First-principles data

intermetallic Ru3Co5 [Pmm2] (-3% biaxial strain in the (010) plane) was studied in MACE-MPA-0 (machine-learned potential), where its volume per atom equals 11.7 Å^3/atom.

Within MACE-MPA-0 (machine-learned potential), AuPO2 [R-3m] is found to have an incompressibility of 95 GPa.

intermetallic RuNi [P4/mmm] (+1.5% uniaxial strain along [100]) was studied in PET-OMat-S (machine-learned potential), where its volume per atom equals 12.4 Å^3/atom.

Within WC, intermetallic Ni3Fe [Pmmn] (+1% biaxial strain in the (001) plane) is found to have a magnetic moment of 1.18 μ_B/atom. Experimentally, unstrained Fe0.25Ni0.75 (Pm-3m) has a saturation moment per atom of 1.22 μB (single crystal, 300 K, atomically ordered, volume magnetization).

Within PBE0, Ga4PAs3 [Pc] (+2% biaxial strain in the (010) plane) is found to have a calculated E_gap of 2.02 eV. As measured, Ga4PAs3 (alloy, F-43m) has a band gap of 1.72 eV (film, photoluminescence).

Within r2SCAN, wurtzite AlSb (+0.8% biaxial strain in the (0001) plane) is found to have an elastic strain energy of 1.487 meV atom⁻¹ and an avg. in-plane stress (+ = tension) of 1.002 GPa.

Within PBE, YInN2 (yttrium indium nitride) [R-3m] is found to have a hole effective mass (harmonic mean over directions) of 0.630 m_e, a VRH shear modulus G of 76.00 GPa, a Young's modulus E in the Hill approximation of 195.4 GPa, a c11 of 298.2 GPa and a c12 of 95.18 GPa.

Cd2SeTe [P3m1] (-1.5% biaxial strain in the (0001) plane) was studied in PBE (remark: doubtful: the gap is so narrow that the bands may be crossed or inverted), where its calculated Eg (direct) equals 0.131 eV.

NaCuCdTe2 [P-4m2] was studied in PBEsol, where its volume per atom equals 27.4 Å^3/atom.

Within GFN1-xTB (tight binding), Ge5Si3 [P3m1] (at 4 GPa) is found to have a lowest optical-branch frequency at the BZ center (negative for an imaginary mode) of 40.89 1/cm.

zinc-blende GaSb [F-43m] (+0.8% uniaxial strain along [001]) was studied in PBEsol (remark: doubtful: the gap is so narrow that the bands may be crossed or inverted), where its calculated Eg (direct) equals 0.023 eV. Experimentally, unstrained GaSb (zincblende, F-43m) has a band gap of 0.81 eV (4 K).

Within r2SCAN+D3(BJ), Ag3AuCl4 [P-43m] is found to have a volume per atom of 26.4 Å^3/atom.

Within PBE+D2, Mo4Se3Te5 [Pm] (-1% biaxial strain in the (001) plane) is found to have a calculated Eg (direct) of 0.802 eV.

Mo2SSe2Te [P21/m] (+2.4% biaxial strain in the (001) plane) was studied in vdW-DF-cx, where its hole effective mass (harmonic mean over directions) equals 0.911 m_e.

AgCo2Ni [Pmm2] was studied in PET-OMat-S (machine-learned potential), where its incompressibility equals 150 GPa.

trigonal Te was studied in PBE+D3, where its incompressibility equals 33 GPa. In the lab, it shows a bulk modulus of 24 GPa.